## DyGd2Co7C2 [P63/mmc]
PBE+U results
V/N: 13.0 Å³ per atom

## HLiNb2O6 [R3, #146], at 1.5 GPa
GGA-PBEsol results
V/N: 9.5 Å³ per atom

## 4H-SZn, started as P63mc (form 1)
r²SCAN+D3(BJ) results
V/N: 19.3 Å³ per atom
measured: volume = 19.81 Å³/atom (4-layer polytype, diffraction)

## Ag2CuIn3Sn2 [Pm]
GGA-PBEsol results
V/N: 21.5 Å³ per atom

## COSc2 [R-3m, #166], -0.8% biaxial strain in the (0001) plane
r²SCAN results
V/N: 11.9 Å³ per atom

## D03 Fe3Si
GGA-PBEsol results
V/N: 10.7 Å³ per atom
measured: volume = 11.34 Å³/atom (diffraction)

## rock-salt SbSn, -1% uniaxial strain along [001]
LDA results
V/N: 27.3 Å³ per atom
measured: unstrained SbSn (Fm-3m): volume = 28.79 Å³/atom (diffraction)

## MgPbS2 [P4/mmm, #123]
PET-MAD-S 1.6 (machine-learned potential) results
V/N: 22.9 Å³ per atom

## In2NaSr [Fm-3m, #225], -2.4% uniaxial strain along [110]
PET-OMat-S (machine-learned potential) results
V/N: 30.1 Å³ per atom

## SnSiO4 [F-43m]
GGA-PBEsol results
V/N: 22.5 Å³ per atom

## rock-salt BaTe [Fm-3m], +1.2% uniaxial strain along [001]
GGA-PBEsol results
V/N: 42.3 Å³ per atom
measured: unstrained BaTe (Fm-3m): volume = 42.62 Å³/atom (diffraction)

## Al2As8Ga3In3 [P3m1, #156]
GFN1-xTB (tight binding) results
V/N: 24.1 Å³ per atom

## Hf2ZrSnS8 [P-42m], at 5 GPa
MACE-MPA-0 (machine-learned potential) results
V/N: 19.8 Å³ per atom

## AlGaP2 [P3m1, #156]
SCAN results
V/N: 20.5 Å³ per atom

## CoNi8Pt3 [Pmmm, #47]
EAM (force field) results
V/N: 11.5 Å³ per atom

## Al8As5P3 [P2, #3]
MACE-MPA-0+D3(BJ) (machine-learned potential) results
V/N: 21.7 Å³ per atom